HSE run on tetragonal Zr3Ti2Zn (space group #123) (remark: without LO-TO splitting) finished: highest Γ-point phonon frequency = 235 cm^-1
GGA-PBEsol run on monoclinic Ca2SiF8 (space group #12), on the lattice of Sr2SiF8 (remark: without LO-TO splitting) finished: highest Γ-point phonon frequency = 755 cm^-1
GGA-PBEsol run on rhombohedral Ba2NiGe (space group #160) (remark: without LO-TO splitting) finished: highest Γ-point phonon frequency = 193 cm^-1
r²SCAN run on ThSi2-type YSi2, +3% biaxial strain in the (110) plane (remark: without LO-TO splitting) finished: highest Γ-point phonon frequency = 396 cm^-1
HSE run on orthorhombic AlCoRhNi (space group #47) (remark: doubtful: it relaxed to a cell whose proportions differ from the given one's by over 8%; without LO-TO splitting) finished: highest Γ-point phonon frequency = 322 cm^-1
HSE run on monoclinic CoInSi (space group #11), +3% biaxial strain in the (010) plane, other dimensions held (remark: without LO-TO splitting) finished: highest Γ-point phonon frequency = 381 cm^-1
GGA-PBEsol run on orthorhombic SrLaAuSTe2 (space group #63), +1.6% biaxial strain in the (001) plane (remark: without LO-TO splitting) finished: highest Γ-point phonon frequency = 248 cm^-1
GGA-PBEsol run on tetragonal SrAuCuSi2 (space group #119), +1.6% uniaxial strain along [001] (remark: without LO-TO splitting) finished: highest Γ-point phonon frequency = 358 cm^-1
PET-MAD-S 1.6 (machine-learned potential) run on tetragonal Ba2ScTaO6 (space group #139), on the lattice of Ba2YTaO6 (remark: without LO-TO splitting) finished: highest Γ-point phonon frequency = 721 cm^-1
GGA-PBEsol run on rhombohedral CuInS2 (space group #160) (remark: without LO-TO splitting) finished: highest Γ-point phonon frequency = 332 cm^-1; vs lab value: CuInS2 (I-42d): highest zone-centre phonon = 328 cm⁻¹ (infrared spectroscopy)
r²SCAN run on rhombohedral V3MoO6 (space group #146) (remark: doubtful; without LO-TO splitting) finished: highest Γ-point phonon frequency = 607 cm^-1
r²SCAN run on cubic TiRhCuPb (space group #216) (remark: without LO-TO splitting) finished: highest Γ-point phonon frequency = 184 cm^-1